First-principles data

We ran HSE06 on OF2 (space group Pnma) and found that its calculated minimum direct energy gap is 5.64 eV and its calculated band-gap energy (incl. SOC) is 5.54 eV. We ran HSE06 on inverse trirutile Cr2WO6 (space group P42/mnm) and found that its calculated minimum direct energy gap is 3.08 eV and its calculated band-gap energy (incl. SOC) is 2.81 eV. We ran r²SCAN+rVV10 on Ba<sub>2</sub>Zr<sub>6</sub>BBr<sub>17</sub> (space group I4/m) and found that its calculated minimum direct energy gap is 1.16 eV. When ordered K<sub>1.5</sub>Na<sub>0.5</sub>HfO<sub>3</sub> (space group C2/m) is calculated with HSE06, the calculated minimum direct energy gap is 6.14 eV, the calculated band-gap energy (incl. SOC) is 6.09 eV and the calculated smallest same-k valence-to-conduction gap with SOC is 6.09 eV. As measured, LiInSe2 (Pna21) has a band gap of 2.86 eV and a band gap of 2.83 eV (298 K). We ran HSE06 on LiInSe<sub>2</sub> (space group Pna2<sub>1</sub>) and found that its calculated minimum direct energy gap is 2.66 eV, its calculated band-gap energy (incl. SOC) is 2.52 eV and its calculated smallest same-k valence-to-conduction gap with SOC is 2.52 eV. We ran HSE06 on Sr<sub>3</sub>LuRhO<sub>6</sub> (space group R-3c) and found that its calculated minimum direct energy gap is 4.14 eV and its calculated band-gap energy (incl. SOC) is 4.08 eV. In the lab, SnS2 (CdI2 type (C6), P-3m1) shows a smallest direct gap of 2.88 eV (direct transition, optical absorption). In the lab, SnS2 (P-3m1) shows a band gap of 2.31 eV. When SnS<sub>2</sub> (space group R-3m) is calculated with GW (G₀W₀@r²SCAN), the calculated minimum direct energy gap is 2.73 eV, the spectral weight of the quasiparticle peak at the VBM is 0.75, the quasiparticle weight at the conduction band minimum is 0.79, the calculated band-gap energy (incl. SOC) is 2.48 eV and the calculated smallest same-k valence-to-conduction gap with SOC is 2.73 eV. We ran HSE06 on Rb2HfI2Cl4 (space group I4/mmm) and found that its calculated minimum direct energy gap is 4.07 eV, its calculated band-gap energy (incl. SOC) is 3.76 eV and its calculated smallest same-k valence-to-conduction gap with SOC is 3.76 eV. We ran HSE06 on Bi2SiO5 (space group Cmc21) and found that its calculated minimum direct energy gap is 4.02 eV, its calculated band-gap energy (incl. SOC) is 3.68 eV and its calculated smallest same-k valence-to-conduction gap with SOC is 3.74 eV. When Na<sub>2</sub>AlCrF<sub>8</sub> (space group Cmmm) is calculated with HSE06, the calculated minimum direct energy gap is 5.21 eV. In experiments on SrBi2Ta2O9 (Cmc21), the band gap is 3.94 eV (photoconductivity). We ran GW (G₀W₀@r²SCAN) on paraelectric SrBi<sub>2</sub>Ta<sub>2</sub>O<sub>9</sub> (space group I4/mmm) and found that its calculated minimum direct energy gap is 4.27 eV, its spectral weight of the quasiparticle peak at the VBM is 0.75, its quasiparticle weight at the conduction band minimum is 0.83, its calculated band-gap energy (incl. SOC) is 3.27 eV and its calculated smallest same-k valence-to-conduction gap with SOC is 3.75 eV. We ran r²SCAN+U+rVV10 on CdWF<sub>6</sub> (space group C2/m) and found that its calculated minimum direct energy gap is 2.26 eV and its calculated band-gap energy (incl. SOC) is 2.24 eV. In experiments on CsSb2S4 (P-1), the optical gap is 2.05 eV (at an unstated temperature). We ran HSE06 on CsSb<sub>2</sub>S<sub>4</sub> (space group P-1) and found that its calculated minimum direct energy gap is 2.31 eV, its calculated band-gap energy (incl. SOC) is 1.91 eV and its calculated smallest same-k valence-to-conduction gap with SOC is 2.29 eV. We ran HSE06 on LuRhF<sub>7</sub> (space group P2<sub>1</sub>) and found that its calculated minimum direct energy gap is 2.32 eV. When ordered W<sub>0.25</sub>Mo<sub>0.75</sub>Se<sub>0.5</sub>S<sub>1.5</sub> (space group P-6m2) is calculated with GW (G₀W₀@r²SCAN), the calculated minimum direct energy gap is 1.33 eV, the spectral weight of the quasiparticle peak at the VBM is 0.75, the quasiparticle weight at the conduction band minimum is 0.73, the calculated band-gap energy (incl. SOC) is 1.23 eV and the calculated smallest same-k valence-to-conduction gap with SOC is 1.23 eV. We ran HSE06 on NaGdPo<sub>2</sub> (space group R-3m) and found that its calculated minimum direct energy gap is 1.68 eV and its calculated band-gap energy (incl. SOC) is 0.82 eV.